Computed values

r²SCAN+rVV10 run on Rb2PdPt2Te4 (space group Fmmm) finished: volume = 31.2 Å³ per atom
r2SCAN run on Ga2S4Sr (space group I-4) finished: volume = 24.5 Å³ per atom
PBEsol run on H3RhY (space group Cmcm) finished: volume = 9.8 Å³ per atom
r²SCAN+rVV10 run on Ba3NSb (space group R3m) finished: volume = 32.8 Å³ per atom
r²SCAN+rVV10 run on BaIBr2 (space group P-1) finished: volume = 41.0 Å³ per atom
r2SCAN run on L12 AgAu3 (space group Pm-3m) finished: volume = 17.4 Å³ per atom
r2SCAN run on CaPbPd (space group P-62m) finished: volume = 23.3 Å³ per atom [expt.: volume 23.00 Å³/atom (diffraction)]
r2SCAN run on As3CdO6Rb (space group Pbcm) finished: volume = 19.5 Å³ per atom
r2SCAN run on Sr2HgUO6 (space group C2/m) finished: volume = 17.0 Å³ per atom
r2SCAN run on CuLiNiSi (space group F-43m) finished: volume = 10.9 Å³ per atom
r2SCAN run on Ca3AsN (space group Pm-3m) finished: volume = 21.3 Å³ per atom [expt.: Ca3AsN (Pnma): volume 21.59 Å³/atom (diffraction)]
r²SCAN+rVV10 run on BiCsO4Rb2 (space group Pmn21) finished: volume = 23.4 Å³ per atom
HSE06 run on CaSn2N2 (space group P-3m1) finished: volume = 18.1 Å³ per atom
r2SCAN run on In3Ti (space group I4/mmm) finished: volume = 21.0 Å³ per atom
r2SCAN run on Ir2LiO6 (space group R3) finished: volume = 10.2 Å³ per atom
r2SCAN run on BeIrOsRu (space group P4mm) finished: volume = 12.3 Å³ per atom
r²SCAN+rVV10 run on AgP2SbSe6 (space group P21) finished: volume = 24.6 Å³ per atom
r2SCAN run on C3CaSSr2 (space group P21), spin-unpolarized finished: volume = 19.7 Å³ per atom
r2SCAN run on La3OZr (space group Pm-3m), spin-unpolarized finished: volume = 26.4 Å³ per atom
r²SCAN+rVV10 run on RbBaP (space group P4/nmm) finished: volume = 40.5 Å³ per atom
PBEsol run on IrGaSi (space group F-43m) finished: volume = 16.0 Å³ per atom
r²SCAN+rVV10 run on I5La6Si4 (space group Amm2) finished: volume = 33.5 Å³ per atom
optB86b-vdW run on InTe3Y (space group P-3m1) finished: volume = 35.9 Å³ per atom
r²SCAN+rVV10 run on N2SeZr2 (space group P63/mmc) finished: volume = 15.2 Å³ per atom